First-principles data

ordered InP0.75As0.25 [Cm] (biaxially strained by +0.5% in the (001) plane) was studied in HSE06@PBE, where its computed VBM–CBM gap equals 0.96 eV. ordered Zr0.5Hf0.5Si [P2_1/m] was studied in GGA-PBEsol, where its enthalpy of formation equals -0.96 eV atom⁻¹. In experiments on HfO2 (monoclinic, P21/c), the formation enthalpy is -1144.7 kJ/mol (298 K). Within LAK, tetragonal hafnium oxide is found to have an enthalpy of formation of -3.90 eV atom⁻¹. Within GGA-PBEsol, ZrO2 [P42/nmc] (+1% uniaxial strain along [110]) is found to have a mean transverse strain ε_trans of -0.194 %. Within LDA, titanium monosilicide (TiSi) [Cmmm] (biaxially strained by -1% in the (001) plane) is found to have an average volume per atom of 13.6 Å3/atom. Within LDA, GeSb2Se2Te2 [R-3m] is found to have a mean density of states in a window of roughly ±0.2 eV centred on EF of 0.120 states/eV per atom. Experiment gives unstrained Bi2EuMg2 (trigonal CaAl2Si2-type, P-3m1) a saturation moment per atom of 1.36 μB (single crystal, 2 K, SQUID magnetometry). Bi2EuMg2 [P-3m1] (+2.4% biaxial (0001) strain at constant perpendicular cell length) was studied in r²SCAN, where its magnetic moment per atom equals 1.40 μ_B/atom. Within SevenNet-l3i5 (machine-learned potential), CaSc2HfO6 [R32] is found to have an enthalpy of formation of -3.25 eV atom⁻¹. BaHf2O6Sr [I-42m] (biaxially strained by +1% in the (110) plane) was studied in PBEsol0, where its computed VBM–CBM gap equals 5.93 eV. IrNiSi4 [C2/m] was studied in LDA, where its average volume per atom equals 13.9 Å3/atom. When unstrained BaAu5 (P6/mmm) is measured, the band gap is 0 eV (a metal, no gap). BaAu5 [P6/mmm] (+1.5% uniaxial strain along [1-100]) was studied in r²SCAN, where its computed VBM–CBM gap equals 0.00 eV. Within rigid-ion Morse (force field), MnO3Zr [R3c] (remark: without LO-TO splitting) is found to have a highest optical phonon frequency at Γ of 872 1/cm. Within GGA-PBE, WMo2CrN4 [P3m1] (-1.5% biaxial strain in the (0001) plane) (remark: doubtful) is found to have an average volume per atom of 9.5 Å3/atom. Bi2CoNiO6 [P4mm] (-2% axial strain in the [001] direction) was studied in LDA, where its magnetic moment per atom equals 0.00 μ_B/atom. PtPdNi2Si4 [Pm] (+2% biaxial strain in the (010) plane, other dimensions held) was studied in GGA-PBEsol, where its mean density of states in a window of roughly ±0.2 eV centred on EF equals 0.342 states/eV per atom, its strain energy Es equals 12.45 meV per atom and its half-trace of the in-plane stress tensor (compression negative) equals 7.302 GPa. Ge2NiPt [Pmc2_1] was studied in revTPSS, where its mean density of states in a window of roughly ±0.2 eV centred on EF equals 0.280 states/eV per atom. Experimentally, Cu2CdSnSe4 (I-42m) has a volume of 24.26 Å³/atom (diffraction). Within GGA-PBE, stannite Cu2CdSnSe4 [I-42m] is found to have an average volume per atom of 25.8 Å3/atom. In experiments on Bi (Cmce), a = 4.53, c = 4.87 Å (film, 1 layer, 295 K, STM, on the paper's own axes). In experiments on Bi (R-3m), the density is 9747 kg/m³. Within GGA-PBE, bismuth-IV is found to have a mass density of 10.68 g cm⁻³, a nearest-neighbor distance averaged over all atoms of 3.333 angstrom, a cell length a of 11.40 angstrom, a lattice parameter b of 6.844 angstrom, a length of lattice vector c of 6.668 angstrom and a shortest interatomic distance involving Bi of 3.307 angstrom. MgO4SnZn2 [P3m1] was studied in GGA-PBEsol, where its mass density equals 5.289 g cm⁻³, its nearest-neighbor distance averaged over all atoms equals 2.010 angstrom, its cell length a equals 3.277 angstrom, its length of lattice vector c equals 11.40 angstrom and its average distance from the Sn site to its 4 nearest neighbors equals 2.317 angstrom. N2Te [P6_3/mmc] (using the WN2 cell parameters) was studied in PET-OMat-S (machine-learned potential) (remark: without LO-TO splitting), where its highest optical phonon frequency at Γ equals 1488 1/cm. Within LDA, HfN2OSi [Cc] is found to have a computed VBM–CBM gap of 3.67 eV. Within GGA-PBEsol, AlGa3In2N6 [Cm] (biaxially strained by -3% in the (001) plane) is found to have an average electron effective mass of 0.14 m_e. Experimentally, HgS (P3121) has a formation enthalpy of -58.2 kJ/mol, or -0.302 eV/atom (298 K, red form). HgS [P63mc] (started as P63mc (form 2)) was studied in r2SCAN+D3(BJ), where its enthalpy of formation equals -0.23 eV atom⁻¹. NiBNP [P-6m2] (+2.4% biaxial strain in the (0001) plane) was studied in rev-vdW-DF2, where its relative change in the (0001) interplanar spacing equals -2.936 %.